Relaxed structures from a DFT study of GaP (F-43m) with B on 3.12% of the Ga sites (7.7×10²⁰ cm⁻³); periodic array of neutral dopants, at the undoped r2SCAN lattice

They can include metastable forms, forms that only their symmetry keeps from distorting, and reference structures, such as a clean host or a free molecule. Many lattices were held, and may come from another functional.

A doped cell (1 B, 31 Ga and 32 P atoms), relaxed in r2SCAN on the undoped crystal's lattice:
64
Lattice="10.904 0 0 0 10.904 0 0 0 10.904" pbc="T T T"
B 0.001 0.001 0.001
Ga 5.454 0.004 0.002
Ga 8.234 2.675 0.011
Ga 0.003 5.456 0.003
Ga 5.452 5.453 0.003
Ga 2.674 8.234 0.008
P 1.202 1.202 1.202
P 9.703 9.704 1.203
P 6.816 1.366 1.366
P 4.061 4.062 1.355
P 9.543 4.093 1.364
P 1.366 6.819 1.365
P 6.842 6.844 1.355
P 4.092 9.543 1.363
Ga 8.233 0.01 2.674
Ga 5.445 2.726 2.727
Ga 10.897 2.673 2.672
Ga 2.726 5.447 2.727
Ga 8.179 5.461 2.727
Ga 0.008 8.234 2.674
Ga 5.459 8.181 2.726
Ga 2.672 10.896 2.672
P 4.061 1.354 4.063
P 9.543 1.365 4.091
P 1.354 4.063 4.063
P 6.816 4.091 4.091
P 4.09 6.817 4.091
P 9.55 6.844 4.064
P 1.363 9.543 4.091
P 6.843 9.552 4.063
Ga 2.726 2.727 5.446
Ga 8.181 8.183 5.448
Ga 0.003 0.004 5.454
Ga 5.452 0.001 5.454
Ga 8.18 2.726 5.46
Ga 0 5.452 5.453
Ga 5.456 5.455 5.454
Ga 2.726 8.18 5.459
P 1.366 1.366 6.818
P 6.843 1.355 6.844
P 4.091 4.091 6.816
P 9.55 4.063 6.844
P 1.355 6.843 6.843
P 6.818 6.818 6.818
P 9.544 9.546 6.817
P 4.062 9.551 6.844
Ga 2.673 0.009 8.234
Ga 0.009 2.674 8.235
Ga 5.46 2.727 8.18
Ga 8.181 5.448 8.182
Ga 2.727 5.46 8.179
Ga 5.448 8.182 8.182
Ga 10.897 8.234 8.232
Ga 8.233 10.899 8.235
P 4.091 1.365 9.542
P 1.364 4.093 9.543
P 9.544 6.817 9.544
P 6.816 9.544 9.544
P 6.844 4.063 9.552
P 4.063 6.843 9.551
P 9.704 1.204 9.705
P 1.202 9.704 9.703
Ga 2.672 2.673 10.896
Ga 8.233 8.233 10.898
